revTPSS run on Al6C3N2 in R-3m, neutral nitrogen-on-aluminum antisite (N(Al)) (next to 1 C and 3 N), 33-atom cell finished: calculated largest eigenvalue gap in the neighborhood of the Fermi level = 0.970 eV, calculated HOMO-LUMO energy gap ΔEHL = 0.970 eV
r²SCAN run on AlIr(11-20) slab in R-3m, 5.6 Å film (remark: doubtful: it includes the strain energy of another functional's geometry) finished: surface energy per unit area = 2.27 J/m²
LDA run on PbZrS3(010) slab in Pnma, 3.7 Å film finished: calculated direct gap Eg,dir = 2.076 eV
PBEsol+D3(BJ) run on BiSbTe3 in R3m, atomically thin sheet, 2 layers finished: calculated direct gap Eg,dir = 0.512 eV
PBEsol run on PbSeO3 in P21/m finished: volume = 15.6 Å³/atom; vs lab value: volume = 16.00 Å³/atom (diffraction)
BLYP run on willemite-II Si3N4 in I-43d finished: calculated largest eigenvalue gap in the neighborhood of the Fermi level = 4.212 eV, calculated HOMO-LUMO energy gap ΔEHL = 4.212 eV; vs lab value: Si3N4 (amorphous): band gap = 5.0 eV (298 K)
PBEsol run on TiCrC2 in R-3m, (11-20) surface, 8.8 Å film (remark: doubtful) finished: work function = 4.46 eV
PBE run on PdSn, (100) film, about 9 Å thick, with Bi for the outermost Sn finished: average nearest-neighbor distance = 2.717 angstrom, thickness excluding van der Waals radii = 8.656 angstrom, substituent–host NN distance in the slab = 2.809 angstrom
revPBE run on PdAg2(001) slab in Immm, 13.0 Å film finished: D(EF) = 0.345 states/eV per atom
PBEsol0 run on GaAlAsSb in P3m1 finished: calculated E_gap = 1.62 eV
PBEsol run on Mg2SnSiN4(100) slab in I-4, 4.7 Å film finished: EA = 3.56 eV
PW91 run on wurtzite MgTe(10-10) slab, 12.0 Å film finished: EA = 3.44 eV
PBE run on inverse spinel Mg2TiO4 in Imma, neutral magnesium-on-titanium antisite (Mg(Ti)), 28-atom cell finished: calculated largest eigenvalue gap in the neighborhood of the Fermi level = 2.387 eV, calculated HOMO-LUMO energy gap ΔEHL = 0.000 eV
r²SCAN run on MgHgSeTe in R3m, antimony replacing selenium (Sb(Se)), 1 in 7 finished: energy of substitution = 2.43 eV
SevenNet-0 (machine-learned potential) run on ZnAl2O4 spinel in Fd-3m finished: volume = 9.8 Å³/atom; vs lab value: volume = 9.44 Å³/atom (diffraction)
revPBE run on CrCl3, atomically thin sheet finished: EA = 4.90 eV